Simulation summary

Within r²SCAN, Sc3GaN4 in #47 ((010) plane strained biaxially by +1.6%) is found to have a volume of 11 A^3/atom.
zinc-blende CdSe in F-43m (+1% biaxial strain in the (110) plane) was studied in GGA-PBEsol, where its volume equals 29 A^3/atom. When unstrained CdSe (P63mc) is measured, the volume is 28.05 Å³/atom (diffraction).